Formula	Space group	Case	Theory	Remark	Result	experimental value
SnGeS3	P21/c	sheet, 1 layer	DFT (r2SCAN)	-	computed band gap 2.2 eV	bulk SnGeS3 (P21/c): band gap = 2.23 eV
tetragonal MgCdS₂	P4̄m2	-	PET-OMat-S (machine-learned potential)	-	volume 25 Å³/atom	-
orthorhombic Sr₂In₃(100) slab	Fdd2	8.5-Å-thick slab	DFT (PBEsol)	-	density of states within about 0.2 eV of the Fermi level 0.853 states/eV per atom	-
cubic Zr₆BiSb	Pm3̄	As on the Bi site (As_Bi), 1/4 substitution	DFT (r2SCAN)	-	density of states within about 0.4 eV of the Fermi level 1.200 states/eV per atom	-
tetragonal Ca₂InGa₃Al₄	P4̄m2	neutral Ga-site vacancy (V_Ga) (4-fold site), periodic cell with 40 atoms	TASK	-	density of states within about 0.4 eV of the Fermi level 0.206 states/eV per atom	-
Ag4Cu	C2/c	(001) surface, 4.6 Å film	DFT (PBEsol)	doubtful	density of states within about 0.2 eV of the Fermi level 0.263 states/eV per atom	-
orthorhombic MoPt₂Ge₃(010) slab	Pmc2₁	9.3-Å-thick slab	hybrid DFT (HSE06)	-	computed band gap 0.0 eV	-
AuBi	P63/mmc	(10-10) surface, 15.9 Å film	hybrid DFT (HSE06)	doubtful: it includes the strain energy of another functional's geometry	surface energy 0.4 J/m2	-
Nb₆CN₂	-	film, in (101̄0) orientation,, thickness t ≈ 9 Å (ordered-cell indices)	hybrid DFT (HSE06)	-	computed band gap 0.0 eV	-
BiInO3	R3c	-	HISS+SOC	-	computed smallest direct gap 4.719 eV	-
Y2Pd6In	P-3m1	-	DFT (r2SCAN)	-	density of states within about 0.4 eV of the Fermi level 0.359 states/eV per atom; shear modulus (Hill average) 21.04 GPa; Young's modulus (Hill average) 59.69 GPa; elastic constant C11 185.5 GPa; elastic constant C12 88.83 GPa; elastic constant C13 102.6 GPa	-
trigonal Ca₃ZnAl₃Sn₂	P31m	Ge on the Sn site (Ge_Sn), 1/12 substitution	hybrid DFT (HSE06)	-	substitution energy -0.1 eV	-
tetragonal Zr₂PdNi₃In₂	P4̄m2	-	DFT (PBEsol)	-	density of states within about 0.4 eV of the Fermi level 0.702 states/eV per atom	-
MgFe6Ge6	P6/mmm	neutral Fe-on-Ge antisite (site 2 of 3), 39-atom cell, from the pure elements	DFT (r2SCAN)	-	defect formation energy 0.3 eV	-
tetragonal Pd₄Cu₅(110) slab	I4/mmm	22.6-Å-thick slab	DFT (r2SCAN)	-	computed band gap 0.0 eV	-
CsAgCdTe2	I-4m2	(100) surface, 9.1 Å film	DFT (PBEsol)	-	surface energy 0.3 J/m2	-
tetragonal TiV₂Cr(110) slab	P4/mmm	8.3-Å-thick slab	DFT (r2SCAN)	-	work function 4.6 eV	-
Ca2Y2Au3	R-3m	neutral Ca vacancy, 28-atom cell	DFT (r2SCAN)	-	largest shift of a host atom 0.251 Å	-
trigonal Hf₂TaNb₃N₆	P3m1	neutral Hf-site vacancy (V_Hf) (site 1 of 2), periodic cell with 48 atoms	DFT (PBEsol)	-	density of states within about 0.4 eV of the Fermi level 0.283 states/eV per atom	-
CrRh2Se4	P-1	-	DFT (r2SCAN)	-	density of states within about 0.4 eV of the Fermi level 0.343 states/eV per atom; largest spin moment on one atom 3.342 μB	-
PuNTe	P4/nmm	neutral Pu vacancy, 24-atom cell	SOGGA11	-	density of states within about 0.4 eV of the Fermi level 1.550 states/eV per atom; spin polarisation near the Fermi level 60.29 %; net spin moment of the cell 23.36 μB; largest spin moment on one atom 3.884 μB	-
hexagonal Zr₂TiAl₃(101̄0) slab	P6₃/mmc	14.0-Å-thick slab	BEEF-vdW	-	work function 4.0 eV	-
PtTeSe₄	-	neutral Se-site vacancy (V_Se) (next to 2 Pt and 1 Te) in a sheet, periodic cell with 36 atoms	DFT (r2SCAN)	-	ionization energy 5.2 eV	-
CaTi2O4	Cmcm	Lu substituting for Ca, 1 in 6	HSE12	-	density of states within about 0.4 eV of the Fermi level 0.098 states/eV per atom	-